Computed values

## (010)-oriented In4GaPAs4 surface (Cm), 6.3 Å film
HLE16 results
calculated lowest direct band-gap energy E_dir: 1.564 eV

## (100)-oriented MgAg2SiTe4 surface (I-42m), 9.4 Å film
TASK results
remark: doubtful: the cells may differ in a second way, such as a distortion that only some of them made, so their differences needn't come from the stated change
calculated lowest direct band-gap energy E_dir: 1.345 eV

## (110)-oriented Tl4InBr5 surface (I4/m), 14.6 Å film
HISS+SOC results
calculated lowest direct band-gap energy E_dir: 2.818 eV

## (100)-oriented Sr2CuGaO3S surface (P4/nmm), 9.6 Å film
HSE12 results
calculated lowest direct band-gap energy E_dir: 1.480 eV
expt.: bulk Sr2CuGaO3S (P4/nmm): band gap = 2.43 eV (powder, diffuse reflectance)

## (100)-oriented AuTlS2 surface (P4/mbm), 7.4 Å film
HISS+SOC results
calculated lowest direct band-gap energy E_dir: 1.976 eV

## HgZn2S3 (Imm2), (100) surface, 3.9 Å film
N12-SX results
calculated lowest direct band-gap energy E_dir: 3.203 eV

## (100)-oriented InGaBSb3 surface (Imm2), 8.3 Å film
HSE06 results
remark: doubtful
calculated lowest direct band-gap energy E_dir: 0.343 eV

## (100)-oriented WTiO4 surface (P2_12_12), 9.3 Å film
HISS results
calculated lowest direct band-gap energy E_dir: 1.473 eV

## (010)-oriented Sr2CaP4 surface (Fdd2), 8.6 Å film
SCAN results
calculated lowest direct band-gap energy E_dir: 1.287 eV

## (100)-oriented AuAsO3 surface (C2/m), 7.3 Å film
HSE06 results
calculated lowest direct band-gap energy E_dir: 1.143 eV

## RbNaCdO2 (C2/c)
HSE12s results
calculated lowest direct band-gap energy E_dir: 2.766 eV
reciprocal of the direction-averaged inverse hole effective mass: 1.554 m₀

## (11-20)-oriented MgCu2Se2 surface (R-3m), 3.9 Å film
HSE06 results
calculated lowest direct band-gap energy E_dir: 2.361 eV

## (010)-oriented Cd4ZnSeTe4 surface (Cm), 4.5 Å film
r2SCAN results
calculated lowest direct band-gap energy E_dir: 2.427 eV

## Ge2SeTe (R3m)
vdW-DF-cx results
calculated lowest direct band-gap energy E_dir: 1.095 eV

## RbAu2AsS4 (I222), (001) surface, 8.6 Å film
HSE06 results
calculated lowest direct band-gap energy E_dir: 2.879 eV

## (11-20)-oriented rhombohedral barium bismuthate surface, 12.4 Å film
r2SCAN+rVV10 results
calculated lowest direct band-gap energy E_dir: 1.325 eV

## (010)-oriented FrSeO2F surface (P2_1/m), 13.2 Å film
HSE06 results
calculated lowest direct band-gap energy E_dir: 5.149 eV

## NaAlH4 (sodium aluminium hydride) (I4_1/a), (101) slab, 4.5 Å film
evGW0@PBEsol results
remark: doubtful
calculated lowest direct band-gap energy E_dir: 9.089 eV

## (11-20)-oriented LiSrP surface (P6_3/mmc), 4.3 Å film
HSE06 results
calculated lowest direct band-gap energy E_dir: 1.033 eV

## Ag2ClBr (Fmm2), (100) surface, 11.2 Å film
HSE06 results
calculated lowest direct band-gap energy E_dir: 3.019 eV

## AlB2N2P (I-4m2)
HSE06 results
calculated lowest direct band-gap energy E_dir: 2.336 eV

## GaAlBAs3 (Cm), (010) surface, 3.8 Å film
sX-LDA results
calculated lowest direct band-gap energy E_dir: 2.214 eV

## (100)-oriented Mg2HgZn2Se5 surface (I-4m2), 8.3 Å film
HSEsol results
calculated lowest direct band-gap energy E_dir: 2.208 eV

## Ge3C2 (Imm2), (110) surface, 11.4 Å film
r2SCAN results
calculated lowest direct band-gap energy E_dir: 0.384 eV